Benchmark for SmCrO4 (I41/amd)

Lattice constant a: calculated: GGA-PBEsol 7.274 Å | expt.: 7.244 Å (diffraction)
Volume: calculated: r²SCAN 13.85 Å³/atom; MACE-MPA-0 (machine-learned potential) 14.39 Å³/atom; GGA-PBE 14.2 Å³/atom; GGA-PBEsol 13.88 Å³/atom; r2SCAN+U 13.88 Å³/atom | expt.: 13.92 Å³/atom (diffraction)
Lattice constant c: calculated: GGA-PBEsol 6.297 Å | expt.: 6.356 Å (diffraction)